With r²SCAN+rVV10, we obtain for Rb<sub>2</sub>Mn<sub>3</sub>Se<sub>4</sub> (space group Ibam) a calculated electronic band gap of 2.2 eV.
With DD-r²SCANH, we obtain for danburite (CaSi<sub>2</sub>B<sub>2</sub>O<sub>8</sub>) a bandgap difference (lowest direct − fundamental, DD-r2SCANH) of 0.00 eV.
With r²SCAN, we obtain for CaZnH4 (space group Cmcm) a ΔE<sub>f</sub> of -0.4 eV/atom.
With r²SCAN+rVV10, we obtain for RbAcSiSe<sub>4</sub> (space group P2<sub>1</sub>) a magnetic moment per atom of 0.0 Bohr magnetons per atom.
With r²SCAN+rVV10, we obtain for KMnSbF6 (space group C2/m) a ΔE<sub>f</sub> of -2.8 eV/atom.
Experimentally, MnF3 (C2/c) has a volume of 12.55 Å³/atom (diffraction). With PBE+U, we obtain for MnF<sub>3</sub> (manganese trifluoride) (space group C2/c) a volume of 14 A^3/atom.
With GGA-PBE, we obtain for LaCl<sub>2</sub> (lanthanum(II) chloride) (space group I4/mmm) a density of 3.90 g/cm3, an E<sub>hull</sub> (compound itself excluded from the hull) of 50 meV/atom, a cohesive energy per atom of 4.50 eV/atom and a D(E<sub>F</sub>) of 0.33 per eV per atom.
With GGA-PBE, we obtain for YNiAs (space group P6<sub>3</sub>/mmc) a volume of 18 A^3/atom.
Experiment gives SrF2 (fluorite, Fm-3m) a density of 4.24 g/cm³ and a cohesive energy of 5.29 eV per atom. Calculations on orthorhombic strontium difluoride with r²SCAN yield a density of 4.74 g/cm3, an E<sub>hull</sub> (compound itself excluded from the hull) of 27 meV/atom and a cohesive energy per atom of 5.40 eV/atom.
Calculations on (PF<sub>3</sub>)(NH<sub>3</sub>) (space group Cm) with r²SCAN+D4 yield a ΔE<sub>f</sub> of -1.4 eV/atom.
Calculations on V<sub>3</sub>CAs (space group Cmcm) with r²SCAN yield a K<sub>0</sub> of 201 GPa.
Calculations on Zr2TiAg2 (space group I4/mmm) with r²SCAN yield a volume of 19 A^3/atom.
Calculations on InSnI<sub>3</sub> (space group R3c) with r²SCAN yield a density of 4.47 g/cm3, an E<sub>hull</sub> (compound itself excluded from the hull) of 37 meV/atom and a cohesive energy per atom of 2.39 eV/atom.
Calculations on Li<sub>2</sub>Mn<sub>3</sub>O<sub>7</sub> (space group C2/m) with PBE+U yield a maximum on-site magnetic moment of 2.83 μB, a J<sub>s</sub> of 0.00 T and an energy gain of the FM state over the most stable alternative spin configuration of -15 meV per magnetic atom.
With r²SCAN+U, we obtain for K2MoF6 (space group P-3m1) (remark: the magnetic order is undecided) a maximum on-site magnetic moment of 1.11 μB, a J<sub>s</sub> of 0.17 T and an energy gain of the FM state over the most stable alternative spin configuration of 0.0 meV per magnetic atom.
Calculations on ZnPS<sub>3</sub> (space group I4<sub>1</sub>) with HSE yield a calculated minimum direct band gap of 4.03 eV.
Calculations on Cs<sub>2</sub>CoP<sub>2</sub> (space group Cmcm) with r²SCAN yield a density of 4.25 g/cm3, an E<sub>hull</sub> (compound itself excluded from the hull) of 68 meV/atom, a cohesive energy per atom of 3.03 eV/atom and a D(E<sub>F</sub>) of 0.15 per eV per atom.
Calculations on Eu<sub>2</sub>Cr<sub>5</sub>O<sub>10</sub> (space group P-1) with r²SCAN yield a ΔE<sub>f</sub> of -2.7 eV/atom.
With PBEsol+DMFT on the frontier bands at 600 K with U = 3 eV and J = 0.25 eV, paramagnetic, we obtain for KRuO<sub>3</sub> (space group R-3) (u: 3.0, j: 0.25, kelvin: 600) a band gap in the paramagnetic state (frontier-band DMFT) of 1.3 eV, a single-axis long-lived local moment of the paramagnetic phase with the frontier bands treated in DMFT of 2.9 μB and an instantaneous m<sub>loc</sub> along one axis (DMFT, frontier bands) of 2.9 μB.
With r²SCAN+rVV10, we obtain for NbI<sub>3</sub> (niobium(III) iodide) (space group Cc) a volume of 35 A^3/atom.
With a learned potential, on a structure that the potential relaxed and DFT didn't, we obtain for KLi6AsS2 (space group Immm) a mean atomic volume of the structure optimised with a machine-learned potential and not with DFT of 18.77 A^3/atom, a MLIP formation energy (MLIP-relaxed structure, no DFT relaxation) of -1.145 eV/atom and a ΔE<sub>MLIP</sub> vs. competing phases (MLIP-relaxed, not DFT-relaxed) of 86 meV/atom.
As measured, CoGeO3 (C2/c) has a volume of 11.11 Å³/atom (diffraction). Calculations on CoGeO<sub>3</sub> (cobalt metagermanate) (space group R-3) with r²SCAN+U yield a volume of 10 A^3/atom.
With r²SCAN+U, we obtain for LiCuFeF6 (space group P2) a density of 4.16 g/cm3 and an E<sub>hull</sub> (compound itself excluded from the hull) of 11 meV/atom.
As measured, LaAlO3 (R-3c) has a band gap of 5.6 eV (single crystal, optical measurement). Calculations on rhombohedral lanthanum aluminum oxide (space group R-3c) with DD-r²SCANH with spin-orbit coupling yield a calculated electronic band gap of 6.2 eV.